First-principles data

[DFT (PBEsol)] Ta3Nb2VN6 (P321, #150): enthalpy of formation = -1.34 eV per atom
[DFT (PBEsol)] In4AlGa3P8 (P3m1, #156): enthalpy of formation = -0.29 eV per atom
[PW91] WMoN2 (P63/mmc, #194) (remark: doubtful: it includes the strain energy of another functional's geometry): enthalpy of formation = -0.58 eV per atom
[DFT (PBE)] BaNiF4 (barium nickel fluoride) (Cmc21, #36): enthalpy of formation = -2.96 eV per atom
[BLYP] Hf2Al3NbC6 (C2, #5) (remark: doubtful: it includes the strain energy of another functional's geometry): enthalpy of formation = -0.19 eV per atom
[r2SCAN meta-GGA] Zn6P3IBr2 (P31m, #157): enthalpy of formation = -0.50 eV per atom
[r2SCAN meta-GGA] chalcopyrite cadmium germanium arsenide: enthalpy of formation = -0.16 eV per atom [lab value: formation enthalpy = -64.8 kJ/mol, or -0.168 eV/atom]
[DFT (PBE)] L12 Cu3Pt: enthalpy of formation = -0.14 eV per atom [lab value: formation enthalpy = -43.19 kJ/mol (powder, direct synthesis calorimetry)]